Calculated properties

* VCo2Pb [Fm-3m]: GGA-PBEsol V/N 13.7 Å3/atom
* C8H14O6Te2 [P-1]: r2SCAN+D3(BJ)-ATM (remark: doubtful) hole effective mass (harmonic mean over directions) 2.697 m_e
* MgSc4Al5 [P4/mmm], +3% biaxial strain in the (001) plane, other dimensions held: optB86b-vdW density of electronic states g(E) within roughly 0.2 eV on either side of the Fermi level 0.617 states/eV per atom
* NaCl [No. 160], (112̄0) biaxial strain, ε = +3%: GGA-PBEsol calculated band gap Eg 4.74 eV [experiment: unstrained NaCl (phase not stated): band gap = 8.77 eV (single crystal, 10 K, at zone centre, hydrogenic extrapolation of exciton lines, exciton series limit)]
* Ca2NCl [R-3m], +1.5% shear strain between [1-100] and [11-20]: DFT-LDA elastic strain energy 0.649 meV per atom, shear component of the stress tensor 0.773 GPa
* Y2Bi4O9 [C2/m]: revTPSS (remark: doubtful: it includes the strain energy of another functional's geometry) formation energy from the elements -1.99 eV atom⁻¹
* HfZrS₃ [No. 12], [100] axis strained uniaxially by +2.4%: r²SCAN unit-cell edge length a 6.408 Å, unit cell dimension b 10.76 Å, lattice parameter c 6.270 Å, ρ 5.973 g/cm3, average nearest-neighbor distance ⟨dNN⟩ 2.529 Å, min. Zr–1NN distance 2.564 Å
* Y₃IrAl₃SnGe [No. 174], [112̄0] axis strained uniaxially by -0.75%: MACE-MPA-0 (machine-learned potential) V/N 20.9 Å3/atom
* Cs₃AgGe₄ [No. 59]: GGA-PBEsol V/N 35.4 Å3/atom
* Ti₂Co₃Ni₂Al₃ [No. 99], at p = 4 GPa: PET-OMat-S (machine-learned potential) V/N 12.1 Å3/atom
* RbLiSe [No. 129], [100] axis strained uniaxially by +1.2%: GGA-PBEsol (remark: without LO-TO splitting) highest Γ-point phonon frequency 354 cm⁻¹
* Ga₂Al₅As₇ [No. 160]: GGA-PBEsol calculated band gap Eg 1.13 eV
* Heusler NbCo2Al [Fm-3m], -1% uniaxial strain along [001]: r²SCAN density of electronic states g(E) within roughly 0.2 eV on either side of the Fermi level 0.213 states/eV per atom, mean carrier speed at the Fermi energy 4.608 10⁵ m/s, spin polarization near the Fermi level 99.98 %, largest local spin magnetic moment μ_spin 1.186 Bohr magnetons [experiment: unstrained NbCo2Al (Fm-3m): ordered moment = 0.67 μB (for Co)]
* La3RuSn [Pm-3m], at 4 GPa: HSE12s calculated band gap Eg 0.00 eV
* Li₂MgC₂O₆ [No. 148]: rSCAN hole effective mass (harmonic mean over directions) 3.991 m_e
* Mg₃PtPd₈ [No. 166]: PET-OMAD-S (machine-learned potential) Hill-averaged shear modulus GH 40.43 GPa, VRH Young's modulus 110.9 GPa, elastic constant C11 216.7 GPa, elastic constant C12 113.1 GPa, elastic constant C13 94.63 GPa, elastic constant C33 257.6 GPa